Calculated properties

YSn2N3 (P-3m1, trigonal) by AM05+SOC => volume 14 Å³ per atom
IrRhPt10 (I4/mmm, tetragonal), -1.5% biaxial strain in the (001) plane by PBEsol (remark: without LO-TO splitting) => highest zone-center phonon frequency 214 cm⁻¹
TiTaCoAl5 (P4/mmm, tetragonal), on the lattice of TiTaNbAl5 by HSE06 => density of states within about 0.2 eV of the Fermi level 0.261 states/eV per atom, spin polarisation near the Fermi level -12.67 %, largest spin moment on one atom 2.401 μB
HfScInAl (I4/mmm, tetragonal) by PET-OMat-S (machine-learned potential) => formation energy -0.3 eV per atom
Na3PSe4 (Pmn21), on the lattice of Ag3PSe4 by r2SCAN => lowest optical phonon at the zone centre (negative if imaginary) 27.19 cm⁻¹
BaIrRhO6 (P312, trigonal), +1% uniaxial strain along [0001] by rev-vdW-DF2 => density of states within about 0.2 eV of the Fermi level 0.664 states/eV per atom
Ba2LuPdO6 (Fm-3m, cubic) by r2SCAN+rVV10 => formation energy -2.5 eV per atom
Au2CdSiSeS2Te (Cm) by r2SCAN => mean electron effective mass 0.46 electron masses
Rb3AgBr2 (I4/mmm) by HSE06 => calculated band gap 2.1 eV
LiKHgTe (F-43m, cubic) by PET-OMat-S (machine-learned potential) (remark: without LO-TO splitting) => highest zone-center phonon frequency 145 cm⁻¹
CdZn2Se2Te (P3m1) by PET-OMat-S (machine-learned potential) => lowest optical phonon at the zone centre (negative if imaginary) 34.49 cm⁻¹
ordered In0.2Ga0.2Al0.6P (R3m, rhombohedral) by PBEsol => calculated smallest direct gap 1.290 eV
Ta2NiAl3 (P63/mmc, hexagonal) by mBEEF => formation energy -0.5 eV per atom
tetradymite-type Bi2Te2Se, +3% uniaxial strain along [1-100] by rVV10 (remark: without LO-TO splitting) => highest zone-center phonon frequency 138 cm⁻¹ [experiment: unstrained Bi2Te2Se (ordered tetradymite, quintuple layers Te-Bi-Se-Bi-Te, R-3m): highest zone-centre phonon 154.6 cm⁻¹ (single crystal, 10 K, Raman scattering)]
Si2C3 (I-4m2, tetragonal) by PBEsol => formation energy 0.1 eV per atom
Zr3Nb3SiAs2 (P-62m) by SevenNet-0 (machine-learned potential) => lowest optical phonon at the zone centre (negative if imaginary) 97.64 cm⁻¹
SiSe2 (Pa-3, cubic) by r2SCAN+D3(BJ) => density of states within about 0.4 eV of the Fermi level 0.334 states/eV per atom, energy relative to the I-42d structure 487.4 meV/atom
AgTl3P2Se2 (P-4m2) by PBEsol => shear modulus (Hill average) 17.21 GPa, Young's modulus (Hill average) 46.47 GPa, elastic constant C11 79.25 GPa, elastic constant C12 31.29 GPa, elastic constant C13 44.76 GPa, elastic constant C33 65.13 GPa
tetragonal BaO2, +1.5% uniaxial strain along [110] by PBEsol+D3(BJ) => volume 16 Å³ per atom [experiment: unstrained BaO2 (I4/mmm): volume 16.33 Å³/atom (diffraction)]
CaSeO4 (Pmn21, orthorhombic) by HSE06 => calculated smallest direct gap 6.324 eV, hole mass (harmonic mean over directions) 2.511 m_e
Y2InSn (Amm2, orthorhombic) by PET-OMAD-S (machine-learned potential) => lowest optical phonon at the zone centre (negative if imaginary) 65.28 cm⁻¹
NiAlCu2 (I-4m2, tetragonal) by HSE06 => formation energy -0.3 eV per atom
Mo2CuRh (Pmm2, orthorhombic) by PBEsol (remark: without LO-TO splitting) => highest zone-center phonon frequency 247 cm⁻¹
WF5 (C2/c, monoclinic) by optB88-vdW (remark: without LO-TO splitting) => highest zone-center phonon frequency 708 cm⁻¹ [experiment: WF5 (C2/m): highest zone-centre phonon 751 cm⁻¹ (powder, 295 K, ATR infrared spectroscopy)]